DFT results

Formula & Space group & System & Functional & Remark & Result & expt. \\
\hline
ZrPdAuIn & F-43m & - & MACE-MPA-0 (machine-learned potential) & - & bulk modulus B 121 GPa & - \\
tetragonal Co$_{2}$YAs$_{2}$ & No. 139 & - & r²SCAN & - & speed of sound (longitudinal, polycrystalline) 5.476 km s⁻¹; transverse elastic wave velocity in the polycrystal 3.089 km s⁻¹; Debye temperature from elastic constants 408.6 K & - \\
rhombohedral Ga$_{2}$Mg$_{3}$O$_{6}$ & No. 160 & - & GW (G₀W₀@HSE06) & - & calculated band gap 5.06 eV & - \\
tetragonal Mn$_{2}$LaSiGeC & No. 99 & - & PBEsol & - & bulk modulus B 170 GPa & - \\
Ga3N2As & R32 & - & LDA & - & calculated band gap 1.35 eV & - \\
monoclinic C$_{6}$H$_{10}$Br$_{2}$N$_{2}$Pt & No. 14 & pressurized to 4 GPa & optB88-vdW & doubtful & harmonic average of the effective mass of holes over crystal directions 1.996 m_e & - \\
trigonal Al$_{2}$In$_{4}$P$_{3}$As$_{3}$ & No. 156 & - & PET-MAD-S 1.6 (machine-learned potential) & - & G$_{VRH}$ 32.02 GPa; Young's modulus (Voigt–Reuss–Hill average) 82.49 GPa; second-order elastic constant C$_{11}$ 109.7 GPa; second-order elastic constant C$_{12}$ 48.78 GPa; second-order elastic constant C$_{13}$ 32.96 GPa; second-order elastic constant C$_{33}$ 135.8 GPa & - \\
orthorhombic Ti$_{3}$C$_{2}$N & No. 71 & - & r²SCAN & - & unit-cell edge length a 3.040 Å; unit-cell edge length b 4.294 Å; lattice parameter c 9.133 Å; D$_{calc}$ 5.059 g/cm^3; average nearest-neighbor distance 2.144 Å; smallest first-neighbour distance of carbon 2.143 Å & - \\
ZnSe & P42/mnm & -1.5% biaxial strain in the (100) plane & Stillinger-Weber (force field) & - & volume per atom 24.9 Å^3/atom & unstrained ZnSe (F-43m): volume 22.76 Å³/atom (diffraction) \\
HgCN2 & P21/c & - & DD-r2SCANH & - & strong-absorption edge at α = 10 × 10⁴ cm⁻¹ 4.662 eV; reflectance R at λ = 589 nm 12.64 %; n(589 nm) 2.103; imaginary part of the refractive index at 589 nm 0.000; n(193 nm) 2.142; imaginary part of the refractive index at 193 nm 1.048 & - \\
rhombohedral Cd$_{4}$GeTe$_{5}$ & No. 166 & - & PBEsol & - & volume per atom 26.7 Å^3/atom & - \\
monoclinic Cr$_{6}$CSe$_{2}$ & No. 12 & at the lattice parameters of Ti$_{6}$CSe$_{2}$ & HSE06 & doubtful & calculated band gap 0.00 eV & - \\